## Ag3CuNi2Sn2 (No. 38)
SevenNet-0 (machine-learned potential) results
lowest zone-center optical phonon frequency (negative if imaginary): 50.01 cm⁻¹

## ZnCdTe2 (Pmn21)
r2SCAN+rVV10 results
remark: doubtful: it includes the strain energy of another functional's geometry
excess enthalpy over a mechanical mixture of P42/mnm ZnTe and P42/mnm CdTe: 5.950 meV per atom

## HfZrTiTe5S (No. 1)
r2SCAN+D3(BJ) results
E_f: -1.08 eV per atom

## ordered Sr0.5Ca0.5Cu (No. 38)
LDA results
E_f: -0.02 eV per atom

## MnTl12 (Im-3)
SevenNet-l3i5 (machine-learned potential) results
lowest zone-center optical phonon frequency (negative if imaginary): 14.07 cm⁻¹

## LiCdP (R-3m)
SCAN+rVV10 results
volume: 18.8 A^3/atom

## ordered Mg0.5Zn0.5SnAs2 (No. 82), -1% (100) biaxial strain
PBEsol results
volume: 26.0 A^3/atom

## ZrTaW2Ge2 (No. 99)
HSE06 results
remark: doubtful: the cell is unstable against strain in DFT
stiffness matrix element C11: 200.0 GPa
stiffness matrix element C12: 277.4 GPa
stiffness matrix element C13: 137.3 GPa
stiffness matrix element C33: 390.8 GPa
stiffness matrix element C44: 83.98 GPa

## CoCu3Al2 (No. 65)
r2SCAN+rVV10 results
E_f: -0.15 eV per atom

## Ba2VO4 (I4/mmm), +1% biaxial strain in the (100) plane
HSE06 results
maximum local spin moment: 0.845 μB
strain energy: 1.733 meV per atom
mean in-plane stress (negative in compression): 1.807 GPa

## CuHg2AlTeS3 (No. 1)
r2SCAN results
lowest zone-center optical phonon frequency (negative if imaginary): 28.23 cm⁻¹

## SrRuCdH6 (No. 8)
PBEsol results
remark: doubtful: it relaxed to a cell whose proportions differ from the given one's by over 8%
calculated Eg (direct): 2.339 eV

## In3Ga2P3As2 (Imm2), -1% biaxial strain in the (001) plane
PBEsol results
strain energy: 1.497 meV per atom
mean in-plane stress (negative in compression): -1.001 GPa

## ZrAuZnSn (Pmmm)
LDA results
calculated band gap: 0.00 eV

## L10 NiFe (No. 123)
PBEsol results
magnetization M: 1.60 μB per atom
experiment: Fe0.5Ni0.5 (alloy, Fm-3m): saturation moment per atom 1.65 μB (magnetisation)

## WSi3O8 (No. 71)
PBEsol results
E_f: -2.38 eV per atom

## LiVOsGe (No. 216)
RPA@r2SCAN results
E_f: -0.31 eV per atom

## PbZn4Te5 (No. 44)
SG4 results
mh* (harmonic average over directions): 0.460 m_0

## PbCd5Te2S4 (No. 1)
HSE06 results
remark: doubtful: it includes the strain energy of another functional's geometry
excess enthalpy over a mechanical mixture of R3 PbCd5S6 and R3 PbCd5Te6: 10.04 meV per atom

## SrYGa (No. 129)
AM05 results
calculated band gap: 0.00 eV

## Rh2Cu3 (No. 166)
PBEsol results
volume: 13.2 A^3/atom

## SnGeSi4 (No. 156)
r2SCAN results
conduction-band effective mass: 0.28 m_0

## CoGa2 (No. 123)
r2SCAN results
volume: 14.6 A^3/atom

## AlPd3 (No. 166)
BEEF-vdW results
volume: 15.2 A^3/atom